Simulation summary

Cs3(O2)2 (space group P-1) | r2SCAN+rVV10 (remark: the magnetic order is undecided) | magnetic moment per atom: 0.14 μB per atom
SrNd2O4 (space group Pnma) | r²SCAN (remark: 4f moments left out) | magnetic moment per atom: 0.00 μB per atom
monoclinic Zn8Ge8Sb15Se (space group #5) | HSEsol | magnetic moment per atom: 0.00 μB per atom
tetragonal Mn5SiB2 (space group #140) | r²SCAN | magnetic moment per atom: 1.21 μB per atom; vs measured: saturation moment per atom = 0.7662 μB (polycrystal, 5 K, SQUID magnetometry)
tetragonal BaLa4Ag5 (space group #123) | r²SCAN | magnetic moment per atom: 0.00 μB per atom
orthorhombic NbWMo (space group #42) | r²SCAN | magnetic moment per atom: 0.00 μB per atom
rhombohedral Ba3Bi2Te2S4 (space group #166) | vdW-DF-cx | magnetic moment per atom: 0.00 μB per atom
tetragonal HfTi4N4 (space group #87) | r²SCAN | magnetic moment per atom: 0.00 μB per atom
tetragonal ThCr2Si2C (space group #123) | LDA | magnetic moment per atom: 0.00 μB per atom
triclinic Ga3Ir(NO2)4(NO3)16 (space group #1) | r²SCAN (remark: the magnetic order is undecided) | magnetic moment per atom: 0.03 μB per atom
orthorhombic HgCd3Se4 (space group #31) | r2SCAN+rVV10 | magnetic moment per atom: 0.00 μB per atom
PrIr2Zn9 (space group I41/amd) | r²SCAN (remark: 4f moments left out) | magnetic moment per atom: 0.00 μB per atom